Simulation summary

## BaCaZr₂O₆ [No. 25]
PBEsol results
effective mass of electrons: 0.66 m₀

## In₃GaSe₄ [No. 8]
PBE+D3(BJ) results
effective mass of electrons: 0.07 m₀

## Zn₄InAlO₇ [No. 194]
LDA results
effective mass of electrons: 0.21 m₀

## ScInN2 [Cm]
LDA results
effective mass of electrons: 0.25 m₀

## Sn₂TiSiO₈ [No. 119]
revPBE results
effective mass of electrons: 0.43 m₀

## Ga₄AlPAs₄ [No. 8]
PBEsol results
effective mass of electrons: 0.06 m₀

## Cu2WS2Se2, sheet, -0.8% biaxial strain in its plane
PBE results
remark: doubtful: the differences between the cells may be largely numerical noise or rounding
effective mass of electrons: 1.20 m₀

## Y₂Sc₂GaN₅ [No. 160], with the lattice vectors of Y₂Sc₂InN₅
PBEsol results
effective mass of electrons: 0.29 m₀

## LiAgCl₂ [No. 166]
r2SCAN results
effective mass of electrons: 0.41 m₀

## ScIn₂GaO₆ [No. 146], (0001) in-plane biaxial strain of -2%
LDA results
effective mass of electrons: 0.29 m₀

## GeSi₃O₈ [No. 12]
r2SCAN results
effective mass of electrons: 0.47 m₀

## GeYSb₃Te₇ [No. 156]
r2SCAN results
effective mass of electrons: 0.48 m₀

## Ga₂Se₃ [No. 178], under an applied pressure of 3 GPa
PBEsol results
effective mass of electrons: 0.36 m₀

## CdZnTi₂O₆ [No. 146], (0001) in-plane biaxial strain of -0.5%
PBEsol results
effective mass of electrons: 2.67 m₀

## SnSiC₂ [No. 186], [11̄00], [0001] shear strain component = +4.5%
PBE results
remark: doubtful
effective mass of electrons: 0.32 m₀

## HgZnSeTe [No. 160]
TASK results
effective mass of electrons: 0.06 m₀

## Mg₂Zn₃O₅ [No. 44], under biaxial strain of +1% in the (001) plane, other dimensions fixed
LDA results
effective mass of electrons: 0.24 m₀

## In₂Al₃BN₆ [No. 8]
LDA results
effective mass of electrons: 0.27 m₀

## rock salt PbS, +2.4% strain along the [001] axis, no transverse cell relaxation
PW91 results
effective mass of electrons: 0.16 m₀
experiment: PbS (Fm-3m): electron mass 0.16 m_e (300 K, n-type, 1-17e17 cm-3, apparent Faraday mass assuming spherical energy surfaces, Faraday rotation)

## Al₄As₃Sb [No. 8]
r2SCAN results
effective mass of electrons: 0.23 m₀

## Sr₂OSe [No. 166], with the lattice vectors of Sr₂OTe
PBE results
effective mass of electrons: 0.27 m₀

## ZrSiC₂ [No. 160], -0.8% uniaxial strain parallel to [0001]
PBE results
effective mass of electrons: 0.49 m₀

## scotlandite (PbSO₃), (010) in-plane biaxial strain of +1.5%
LAK results
effective mass of electrons: 0.66 m₀

## Ge₅Si₉ [No. 160], (101̄0) in-plane biaxial strain of -0.5%
PBEsol results
remark: doubtful: the gap is so narrow that the bands may be inverted
effective mass of electrons: 0.27 m₀

## La₅YO₉ [No. 146]
PBEsol results
effective mass of electrons: 1.19 m₀

## InGaZnO₄ [No. 160], +1% uniaxial strain parallel to [112̄0]
PBEsol results
effective mass of electrons: 0.18 m₀
experiment: unstrained InGaZnO4 (R-3m): electron mass 0.2 m_e (Seebeck coefficient against carrier density)

## BaSrTi2O6 [P4/mmm], +4.5% shear strain between [110] and [001]
GLLB-SC results
remark: doubtful: the result may have an error that comes from the set-up or the analysis
effective mass of electrons: 0.77 m₀

## cubic BaTiO3 [Pm-3m], -0.5% uniaxial strain along [110]
vdW-DF-cx results
effective mass of electrons: 0.56 m₀
experiment: BaTiO3 (P4mm): electron mass 6.5 m_e (n-type)

## half-Heusler TaFeSb [F-43m]
PBEsol results
effective mass of electrons: 0.33 m₀

## pyrochroite MnH2O2 [P-3m1]
r2SCAN+rVV10 results
remark: not the ground state
effective mass of electrons: 0.40 m₀

## YIn₃Ga₂N₆ [No. 156]
r2SCAN results
effective mass of electrons: 0.27 m₀

## Ge₂SbAsSe₅ [No. 156]
GLLB-SC results
effective mass of electrons: 0.41 m₀